* Y$_{2}$Zn$_{17}$ [R$\bar{3}$m], (0001) in-plane biaxial strain of -1.2%: r²SCAN cell volume per atom 15.2 Å³ per atom; vs expt.: unstrained Y2Zn17 (R-3m): volume = 16.07 Å³/atom (diffraction)
* CoLa2MnO6 [R-3]: AM05 cell volume per atom 11.3 Å³ per atom
* Hf$_{2}$Zr$_{3}$N$_{4}$ [P$\bar{3}$m1]: PET-OMat-S (machine-learned potential) cell volume per atom 13.3 Å³ per atom
* V2MoSeTe5 [Cm]: rVV10 cell volume per atom 25.4 Å³ per atom